Computed values

r2SCAN+D3(BJ) predicts that C3H6N2S in P2_1/c (at p = 1 GPa) has a unit-cell edge length a of 5.740 Å, a length of lattice vector b of 14.29 Å, a lattice parameter c of 10.78 Å, a density of 1.629 g/cm^3, a mean nearest-neighbour (NN) spacing of 1.163 Å and a minimum distance from C to its nearest neighbors of 1.088 Å. In the lab, C3H6N2S (P21/c) shows a = 5.898 Å (single crystal, 120 K, single-crystal X-ray diffraction, on the paper's own axes).
DFT (r2SCAN) predicts that In5GaAlP7 in R3m (under biaxial strain of +1.2% in the (0001) plane) has a unit-cell edge length a of 4.134 Å, a lattice parameter c of 69.75 Å, a density of 4.283 g/cm^3, a mean nearest-neighbour (NN) spacing of 2.482 Å, a minimum distance from Al to its nearest neighbors of 2.356 Å and a first-shell Al bond distance (max.) of 2.480 Å.
DFT (r2SCAN) predicts that MgZrPd2 in P6_3/mmc has a unit-cell edge length a of 4.390 Å, a lattice parameter c of 8.563 Å, a density of 7.631 g/cm^3 and a mean nearest-neighbour (NN) spacing of 2.706 Å.
rev-vdW-DF2 predicts that NbCr2Se5S in Cm (+1% axial strain in the [010] direction) has a unit-cell edge length a of 13.17 Å, a length of lattice vector b of 3.505 Å, a lattice parameter c of 8.217 Å, a density of 5.706 g/cm^3, a mean nearest-neighbour (NN) spacing of 2.447 Å and a minimum distance from Se to its nearest neighbors of 2.465 Å.
r2SCAN+D3(BJ) predicts that C2H6Cl5SeTa in Cmc2_1 has a unit-cell edge length a of 8.038 Å, a length of lattice vector b of 11.89 Å, a lattice parameter c of 10.79 Å, a density of 3.008 g/cm^3 and a mean nearest-neighbour (NN) spacing of 1.636 Å.
DFT (r2SCAN) gives ordered Ta0.5Nb0.5As0.25P1.75 in P1 a unit-cell edge length a of 4.754 Å, a length of lattice vector b of 6.608 Å, a lattice parameter c of 6.884 Å, a density of 7.131 g/cm^3 and a mean nearest-neighbour (NN) spacing of 2.477 Å.
hybrid DFT (HSE06) predicts that ordered In0.4Al0.2Ga0.4P0.8As0.2 in Cm (+2.4% axial strain in the [100] direction) has a unit-cell edge length a of 21.31 Å, a length of lattice vector b of 4.003 Å, a lattice parameter c of 5.641 Å, a density of 4.273 g/cm^3, a mean nearest-neighbour (NN) spacing of 2.425 Å and a minimum distance from In to its nearest neighbors of 2.529 Å.
DFT-PBEsol gives Ti3CrC4 in R-3m a unit-cell edge length a of 2.986 Å, a lattice parameter c of 29.23 Å, a density of 5.376 g/cm^3 and a mean nearest-neighbour (NN) spacing of 2.101 Å.
r2SCAN+D3(BJ) predicts that Hf2ZrNbS8 in P3m1 (-1.6% uniaxial strain along [1-100]) has a unit-cell edge length a of 3.534 Å, a lattice parameter c of 23.46 Å, a density of 5.170 g/cm^3, a mean nearest-neighbour (NN) spacing of 2.513 Å, a minimum distance from Zr to its nearest neighbors of 2.530 Å and a first-shell Zr bond distance (max.) of 2.542 Å.
r2SCAN+rVV10 predicts that HfSn3S6Se2 in P3m1 has a unit-cell edge length a of 3.694 Å, a lattice parameter c of 24.15 Å, a density of 5.151 g/cm^3 and a mean nearest-neighbour (NN) spacing of 2.598 Å.
r2SCAN+D3(BJ) predicts that C5H8NO3PS in P2_1/c (at p = 4.5 GPa) has a unit-cell edge length a of 7.246 Å, a length of lattice vector b of 10.26 Å, a lattice parameter c of 8.770 Å, a density of 1.969 g/cm^3, a mean nearest-neighbour (NN) spacing of 1.153 Å and a minimum distance from O to its nearest neighbors of 1.013 Å.
r2SCAN+rVV10 predicts that SnPbCd2Br4I4 in P-1 (under biaxial strain of +1.5% in the (100) plane) has a unit-cell edge length a of 7.869 Å, a length of lattice vector b of 8.087 Å, a lattice parameter c of 8.661 Å, a density of 5.273 g/cm^3, a mean nearest-neighbour (NN) spacing of 2.916 Å and a minimum distance from Sn to its nearest neighbors of 2.999 Å.
DFT (r2SCAN) predicts that TcPt3O6 in Cmmm (under biaxial strain of -1.5% in the (010) plane) has a unit-cell edge length a of 6.643 Å, a length of lattice vector b of 9.945 Å, a lattice parameter c of 3.375 Å, a density of 11.61 g/cm^3, a mean nearest-neighbour (NN) spacing of 2.011 Å and a minimum distance from O to its nearest neighbors of 1.971 Å.
hybrid DFT (HSE06) predicts that MgVO3 in Cmcm has a unit-cell edge length a of 5.259 Å, a length of lattice vector b of 10.09 Å, a lattice parameter c of 5.221 Å, a density of 2.956 g/cm^3, a mean nearest-neighbour (NN) spacing of 1.820 Å and a minimum distance from O to its nearest neighbors of 1.639 Å.
hybrid DFT (HSE06) predicts that BiNbO4 in C2/c (-0.75% biaxial strain in the (010) plane) has a unit-cell edge length a of 7.087 Å, a length of lattice vector b of 11.31 Å, a lattice parameter c of 5.044 Å, a density of 7.810 g/cm^3, a mean nearest-neighbour (NN) spacing of 1.962 Å and a minimum distance from O to its nearest neighbors of 1.863 Å. When unstrained BiNbO4 (phase not stated) is measured, the density is 7.297 g/cm³ (from XRD lattice parameters).
DFT (r2SCAN) gives ordered Sc4CNSe1.5S0.5 in C2/m a unit-cell edge length a of 11.98 Å, a length of lattice vector b of 6.926 Å, a lattice parameter c of 7.237 Å, a density of 4.515 g/cm^3, a mean nearest-neighbour (NN) spacing of 2.415 Å and a conventional unit cell angle β of 123.5 deg.